CdI2-type HfSe2
functional: rev-vdW-DF2
B_0: 35 GPa

MgZn3STe3 (Amm2)
functional: GW (G0W0@PBE)
calculated band gap: 1.37 eV

V4NO (I41md, tetragonal), on the lattice of Ti4NO
functional: HSE06
D(E) averaged from about 0.4 eV below to about 0.4 eV above E_F: 0.604 states/eV per atom

CO2 (Pnma, orthorhombic), at 2 GPa
functional: LDA
average volume per atom: 11.3 A^3/atom
measured: CO2 (Pa-3) at ambient pressure: volume = 14.82 Å³/atom (150 K, diffraction)

VSe (P63/mmc, hexagonal), -2.4% biaxial strain in the (10-10) plane
functional: r²SCAN
remark: not the ground state
D(E) averaged from about 0.2 eV below to about 0.2 eV above E_F: 0.167 states/eV per atom
mean Fermi velocity ⟨v_F⟩: 2.856 10⁵ m/s
spin polarization around the Fermi energy: 15.97 %
max. atomic spin moment m_s: 2.671 μ_B
mean in-plane stress (negative in compression): -3.514 GPa

Ga6SbN2As5 (Cm, monoclinic)
functional: r²SCAN
calculated density: 5.615 g/cm^3
average nearest-neighbor distance: 2.286 Å
length of lattice vector a: 12.40 Å
unit-cell edge length b: 3.780 Å
lattice parameter c: 11.90 Å
∠(a, c) of the conventional cell: 91.88 °

Cu2Rh6Ca3Ba (R3m, rhombohedral), -1.2% uniaxial strain along [0001]
functional: HSE06
average volume per atom: 17.9 A^3/atom

Ba2CuFeO3S (P4/nmm), -3.6% biaxial strain in the (100) plane, other dimensions held
functional: PBEsol
calculated band gap: 0.00 eV